Computed values

Formula, Space group, System, Theory, Remark, Result, measured
o-ScRuSi, -, -, HSE06 hybrid DFT, -, theoretical band gap 0.00 eV, "band gap 0 eV (a metal, no gap)"
Mg₂Nb₂O₇, P2₁/c, -, r2SCAN meta-GGA, -, shear modulus 70 GPa; Young's modulus 180 GPa, -
β-magnesium molybdate, -, -, G0W0 from r2SCAN, -, "theoretical excess of the least direct gap over the band gap by G0W0, before the exciton 0.04 eV", -
Sr₃Ni₃Ga₄, C2/m, -, r2SCAN meta-GGA, -, formation energy -0.28 eV per atom, -
BaSr2Y2Cu2PtO10, Cm, -, r2SCAN+U+rVV10, -, formation energy -2.51 eV per atom, -
half-Heusler LiGaSi(111) slab, -, -, r2SCAN meta-GGA, may be polar, surface energy 0.99 J/m², -
PbLa₂O₂, I4/mmm, -, r2SCAN meta-GGA, -, formation energy -2.76 eV per atom, -
Ni3N, P6322, -, r2SCAN meta-GGA, -, net magnetic moment 0.00 μB per atom, -
HfPtGa, P-62c, -, r2SCAN meta-GGA, -, net magnetic moment 0.00 μB per atom, -
rocksalt sodium chloride(110) slab, Fm-3m, -, r2SCAN+rVV10, -, surface energy 0.40 J/m², NaCl (Fm-3m): surface energy 0.3 J/m² (experimental)
6H-BaTcO₃, P6₃/mmc, non-spin-polarized, r2SCAN meta-GGA, -, bulk modulus 160 GPa, -
Li₃V₂Sb₄, P6₃/mmc, -, DFT (PBEsol), -, formation energy -0.28 eV per atom, -
VMnGa5, Cmmm, -, r2SCAN meta-GGA, -, density 7.19 g/cm³; energy above competing phases 27 meV/atom; cohesive energy 3.37 eV/atom; states at Fermi level 0.25 per eV per atom, -
manganese(II) oxide, I-4m2, -, r2SCAN+rVV10, -, largest atomic moment 3.84 μB; magnetisation 0.00 T; lead of parallel spins over the best other order -293 meV per magnetic atom, "MnO (Fm-3m): ordered moment 5 μB (for Mn, neutron diffraction)"
CdSb₂O₅, Pbca, -, "a photovoltaic cell's simulation (drift-diffusion, with HSE06's gap and AMSET on r2SCAN's bands)", -, cell efficiency under the laser at 638 nm 0.00 %, -
antiperovskite Fe₃RhN, -, -, r2SCAN meta-GGA, -, density 8.36 g/cm³; energy above competing phases 42 meV/atom; cohesive energy 4.98 eV/atom; states at Fermi level 0.61 per eV per atom, -